Computed values

At the LDA level, RuCoAl (Cmcm) shows a net moment of 0.51 μB per atom.

At the GGA-PBEsol level, YFe2Ga2C (P4/mmm) shows a lowest optical phonon at the zone centre (negative if imaginary) of 130.5 cm⁻¹.

At the PET-OMat-S (machine-learned potential) level, zinc-blende CaTe (remark: without LO-TO splitting) shows a top optical phonon of 167 cm⁻¹.

Experiment gives unstrained RuAl (Pm-3m) a band gap of 0 eV (metallic, no gap). According to r²SCAN, B2 RuAl (+1% biaxial strain in the (110) plane) has a calculated band gap of 0.00 eV.

According to GGA-PBEsol, Ti$_{3}$Ru$_{4}$Al (R-3m) has an energy of formation of -0.77 eV per atom.

According to WC, AgCoP (F-43m) has a net moment of 0.34 μB per atom.

According to PET-OMAD-S (machine-learned potential), MgY$_{3}$N (Pm-3m) has a volume of 22.2 Å³ per atom.

At the HSE level, ZrNb$_{2}$Si$_{2}$C$_{5}$ (P3m1) shows a calculated band gap of 0.00 eV.

At the GGA-PBEsol level, AgAl (I41/amd) shows a resistivity at 300 K of 9.4 μΩ cm.

According to DD-r2SCANH, La2TiO5 (Cmcm) has a calculated smallest direct gap of 5.518 eV.

At the r²SCAN level, TiMoN (P4/nmm) shows a volume of 11.8 Å³ per atom.

According to GGA-PBEsol, InGa$_{2}$AlAs$_{4}$ (Pmm2) (-0.8% biaxial strain in the (001) plane) has a calculated smallest direct gap of 0.450 eV.

Measurements on GaAs0.2Sb0.8 (alloy, F-43m) find a band gap of 0.68 eV (polycrystal, 300 K, optical). According to r²SCAN, Ga$_{5}$AsSb$_{4}$ (Imm2) has a calculated smallest direct gap of 0.287 eV.

At the r²SCAN level, TiCr$_{5}$Se$_{6}$ (P-31m) (remark: doubtful) shows a volume of 18.9 Å³ per atom.

At the GGA-PBEsol level, CoWP$_{2}$ (P6$_{3}$/mmc) shows a resistivity at 300 K of 26.1 μΩ cm.

At the MACE-MPA-0+D3(BJ) (machine-learned potential) level, YVO4 (I41/amd) (+1.5% shear strain between [001] and [100]) shows a lowest optical phonon at the zone centre (negative if imaginary) of 101.6 cm⁻¹.

At the M06 level, Ba$_{2}$SrAs$_{2}$ (P-3m1) (-0.75% biaxial strain in the (0001) plane) shows a calculated smallest direct gap of 1.879 eV.

At the GGA-PBEsol level, NaSc2NbO6 (R3) shows a bulk modulus of 133 GPa.

At the HSE level, PdNi2InSb (P3m1) (at 5 GPa) shows a volume of 15.7 Å³ per atom.

According to EAM (force field), L12 Au$_{3}$Cu (+1% biaxial strain in the (110) plane) (remark: without LO-TO splitting) has a top optical phonon of 173 cm⁻¹.

At the r2SCAN+D3(BJ) level, Na$_{2}$CdSnSe$_{3}$S (P1) shows a hole mass (harmonic mean over directions) of 0.619 m_e.

According to HSE, SiGe (R-3m) has a lowest optical phonon at the zone centre (negative if imaginary) of 60.72 cm⁻¹.

At the LDA level, FeRh$_{3}$Al$_{2}$ (P4/mmm) (-3% uniaxial strain along [100]) shows a net moment of 0.66 μB per atom.

According to r2SCAN+D4, CaThI$_{2}$Br$_{4}$ (C2) has a volume of 39.3 Å³ per atom.